First-principles data

| crystal | space group | system | functional | remark | top optical phonon [cm⁻¹] | measured |
|---|---|---|---|---|---|---|
| Tl2HSI | P4mm | - | LDA | without LO-TO splitting | 2484 | - |
| BaNiO2 | Cmcm | - | HSE06 | without LO-TO splitting | 611 | - |
| WCu3 | Pm-3m | - | HSE06 | doubtful; without LO-TO splitting | 198 | - |
| Mg5ZnTe6 | P-31m | +1% uniaxial strain along [0001] | PBEsol | without LO-TO splitting | 284 | - |
| FrAuS | Cmcm | - | r2SCAN+D3(BJ)-ATM | without LO-TO splitting | 346 | - |
| 2H-tungsten diselenide | P63/mmc | - | HSE06+D3 | without LO-TO splitting | 323 | highest zone-centre phonon = 310 cm⁻¹ (resonant Raman scattering) |
| Cu2Al7 | P-31m | - | EAM (force field) | without LO-TO splitting | 283 | - |
| B2BrI5 | Pm | at 4 GPa | rVV10 | without LO-TO splitting | 720 | - |